Simulation summary

C₆GeSi₅ (P3m1, no. 156), +3% uniaxial strain along [11-20] | LDA | hole mass (harmonic mean over directions): 0.588 m_e | energy relative to the unstrained cell: 12.75 meV/atom | uniaxial stress, positive in tension: 12.76 GPa
ordered Mg₀.₅Zn₀.₅Te (P-4m2, no. 115), +0.8% biaxial strain in the (110) plane | SCAN | hole mass (harmonic mean over directions): 0.310 m_e
ordered Hf₀.₅Ti₀.₅O₂ (I-4m2, no. 119) | r2SCAN+rVV10 | hole mass (harmonic mean over directions): 2.485 m_e
tetragonal InTe | vdW-DF-C09 | volume: 31.6 Å³/atom [measured: InTe (Fm-3m): volume = 29.22 Å³/atom (diffraction)]